Simulation summary

cubic CeIn₃ in Pm3̄m, cubic / HSE06 / spin contribution to the Ce magnetic moment: 1.02 μ_B [experiment: ordered moment = 0.65 μB (AuCu3 type, for Ce)]
Nb3Br8 in R-3m / rev-vdW-DF2 / theoretical Eg (direct): 0.06 eV [experiment: optical gap = 0.37 eV (layer-dimerized low-temperature phase, single crystal, FTIR transmission spectroscopy)]